At the SevenNet-l3i5 (machine-learned potential) level, Au10CdSn (space group C2) (-0.75% biaxial strain in the (001) plane) shows a volume of 18.8 Å³ per atom. According to PBE, langasite-type Ba3Ga3Si2NbO14 has a hole mass (harmonic mean over directions) of 3.153 m_e. At the LAK level, zinc blende CdO ((001) biaxial strain, ε = +1.5%) (remark: doubtful: the differences between the cells may be largely numerical noise or rounding; without LO-TO splitting) shows a highest zone-center phonon of 348 cm⁻¹. Measurements on unstrained CdO (rocksalt, Fm-3m) find a highest zone-centre phonon of 262 cm⁻¹ (infrared measurements). At the LDA level, monoclinic Ge2BiSb3Se8 (space group Cm) (remark: doubtful: it includes the strain energy of another functional's geometry) shows a formation energy of -0.23 eV per atom. According to PBEsol, tetragonal CoMnEuAs2 (space group I-4m2) (+1.2% axial strain in the [110] direction) has a lattice constant a of 3.952 Å, a lattice constant c of 10.44 Å, a density of 8.465 g/cm³, a mean distance to the nearest neighbour of 2.465 Å, a shortest distance from Eu to its first shell of neighbours of 3.126 Å and a longest distance from Eu to its first shell of neighbours of 3.274 Å. According to SevenNet-0 (machine-learned potential), La2MoFeGe2 (space group P-4m2) (remark: doubtful: it relaxed to a cell whose proportions differ from the given one's by over 8%) has a lowest optical phonon at the zone centre (negative if imaginary) of 51.63 cm⁻¹. According to MACE-MPA-0 (machine-learned potential), tetragonal ZrO2 (space group P4_2/nmc) ((001) biaxial strain, ε = -1.6%) has an energy relative to the unstrained cell of 9.561 meV/atom and a mean in-plane stress, positive in tension of -8.290 GPa. According to r2SCAN+D4, hexagonal Cu4C2N3F3 (space group P-62m) (remark: doubtful) has a density of states within about 0.4 eV of the Fermi level of 0.502 states/eV per atom. According to PBEsol, CsRbCl2 (space group P-3m1) (+3% biaxial strain in the (0001) plane) has a strain normal to the (0001) plane of -1.978 %. According to r2SCAN, orthorhombic Ga3PAsSb (space group Imm2) (remark: doubtful: the result may have an error that comes from the set-up or the analysis) has an elastic Debye temperature of 310.2 K. According to PBEsol, Ag3Cu2NiSn2 (space group Pmm2) (-1.5% biaxial strain in the (010) plane) (remark: doubtful) has an energy relative to the unstrained cell of 3.899 meV/atom. According to optB88-vdW, hexagonal TlZn3PAs2 (space group P-6m2) has a volume of 22.9 Å³ per atom.